With DFT-PBEsol, we obtain for MgTiPt₆ (P4/mmm) an electronic DOS in a window of about ±0.2 eV centered on the Fermi energy of 0.636 states/eV per atom.
Calculations on Lu3Ru2Zn4 (C2/m) (on the lattice of La3Ru2Zn4) with DFT-PBEsol yield an electronic DOS in a window of about ±0.2 eV centered on the Fermi energy of 0.558 states/eV per atom, a Hill shear modulus of 18.02 GPa, a modulus of elasticity (Hill average) of 45.11 GPa, a VRH Poisson's ratio of 0.252, a speed of sound (longitudinal, polycrystalline) of 2.508 km/s and a transverse wave speed c_T in a polycrystalline solid of 1.444 km/s.
Calculations on Ta (Fm-3m) with vdW-DF-cx (remark: doubtful: the cell is unstable against strain in DFT) yield a second-order elastic constant C11 of 117.3 GPa, a second-order elastic constant C12 of 262.9 GPa and a second-order elastic constant C44 of 52.71 GPa.
Calculations on Co2Au5Si (Pbam) with MS0 yield a magnetization M of 0.42 μB per atom.
Calculations on lead iodide (Pnma) with DD-r²SCANH yield a calculated band gap of 3.46 eV. When PbI2 (hexagonal, P-3m1) is measured, the band gap is 2.32 eV (298 K).
With DFT (r2SCAN), we obtain for Nb₃W₄Mo (P4/mmm) a V/N of 16.6 Å³ per atom.
Calculations on platinum carbide (R3̄m) with r²SCAN+rVV10 yield a V/N of 12.0 Å³ per atom.
With DFT (r2SCAN), we obtain for K₃NaCr₂F₁₂ (P4̄m2) a magnetization M of 0.22 μB per atom.
Calculations on Ti3Ni4 (I4/mmm) with DFT-PBEsol yield a compression modulus of 166 GPa.
Calculations on C15 TaCo2 (Fd-3m) with DFT (r2SCAN) yield an electronic DOS in a window of about ±0.2 eV centered on the Fermi energy of 0.787 states/eV per atom, a spin polarisation in the vicinity of the Fermi level of 23.59 %, a Hill shear modulus of 100.9 GPa, a modulus of elasticity (Hill average) of 264.0 GPa, a second-order elastic constant C11 of 331.7 GPa and a second-order elastic constant C12 of 178.1 GPa.
With hybrid DFT (HSE06), we obtain for AlB2-type manganese diboride (under +1.12% shear between [11̄00] and [0001]) (remark: doubtful: the result may have an error that comes from the set-up or the analysis) a largest on-site spin moment of 3.463 μB. Measurements on unstrained MnB2 (P6/mmm) find an ordered moment of 2.6 μB (powder, for Mn, neutron diffraction).
Calculations on NpAlGa (P6/mmm) ((0001) biaxial strain, ε = +3.6%) with hybrid DFT (HSE06) yield a calculated band gap of 0.00 eV.